{"formula": "monoclinic BiKO2", "sg": "C2/c, no. 15", "xc": "r²SCAN+rVV10", "density [g cm⁻³]": 6.31, "E_hull (compound itself excluded from the hull) [meV/atom]": -46, "atomisation energy per atom [eV per atom]": 3.84}
{"formula": "monoclinic BiTlCl6", "sg": "C2/m, no. 12", "case": "(100) slab", "xc": "band alignment in G0W0 (on r²SCAN's bands)", "IP (G0W0) [eV]": 8.84, "EA (G0W0) [eV]": 5.81}
{"formula": "orthorhombic PtYCaGe", "sg": "Amm2, no. 38", "xc": "r2SCAN meta-GGA", "cell volume per atom [Å³ per atom]": 23}
{"formula": "CoSn-type TlPt", "case": "compare: structure", "xc": "PBEsol against the same structure", "relative energy ΔE_PBEsol referenced to the lower-energy structure reported for the trial [meV/atom]": -16}
{"formula": "triclinic MoSnO5", "sg": "P-1, no. 2", "xc": "G0W0@r²SCAN", "calculated G0W0 band gap [eV]": 3.87}
{"formula": "orthorhombic Ag2PdCl4 (silver tetrachloropalladate)", "sg": "Cmce, no. 64", "xc": "r²SCAN+rVV10", "density [g cm⁻³]": 4.82, "E_hull (compound itself excluded from the hull) [meV/atom]": 14, "atomisation energy per atom [eV per atom]": 2.97}
{"formula": "KPrO2", "sg": "R-3m", "xc": "r2SCAN meta-GGA", "cell volume per atom [Å³ per atom]": 18, "measured": "volume = 17.83 Å³/atom (diffraction)"}
{"formula": "rhombohedral Ni12BaB6", "sg": "R-3m, no. 166", "case": "(21-31) slab, no spin", "xc": "r2SCAN meta-GGA", "E_surf [J m⁻²]": 2.2}
{"formula": "InSnF3", "sg": "P4/nmm", "case": "(001) surface, against: Si", "xc": "r²SCAN+rVV10", "ionization potential (semilocal DFT) [eV]": 5.94, "semilocal EA [eV]": 2.54}
{"formula": "orthorhombic ZnSb2O4 (zinc antimonite)", "sg": "Pbcn, no. 60", "xc": "r²SCAN+D4", "cell volume per atom [Å³ per atom]": 15, "measured": "ZnSb2O4 (P42/mbc): volume = 15.28 Å³/atom (diffraction)"}
{"formula": "K2SrHgF6", "sg": "P21/c", "xc": "r2SCAN meta-GGA", "ΔE_f [eV per atom]": -2.9}
{"formula": "L12 Ir3V", "case": "(111) slab", "xc": "DFT (PBE)", "E_vac − E_F [eV]": 5.3}
{"formula": "Si: the Si(001) surface with 3 Cl, 1 P and 1 Si added, structure a7e8aa", "xc": "PBEsol", "total energy change from the initial state [eV]": -1.70}
{"formula": "monoclinic Al3Ni5Si7", "sg": "C2, no. 5", "xc": "BEEF-vdW", "density [g cm⁻³]": 4.60, "density of states at the Fermi energy [per eV per atom]": 0.20}
{"formula": "HfN-gated stack (high-k: 2.1 nm HfO2, IL: 0.5 nm SiO2) incorporating 2 C and 1 N (O plane) along with 3 C and 1 empty site(s) (second plane)", "xc": "Tsu-Esaki tunnelling with the PBEsol/HSE06 barrier and PBEsol band mass", "base-10 logarithm of the gate leakage current density [A/cm²]": -2.24}
{"formula": "Cu with 0.15% Zr, 120 nm grains and Σ5(310) boundaries", "xc": "PBE with saddles", "Q_GB (host metal, covered boundary) [eV]": 1.35, "solute concentration in the bulk of the grains [at%]": 0.054, "energy of segregation [eV]": -1.63, "log10 of the time-to-failure (TTF) in h": 6.38}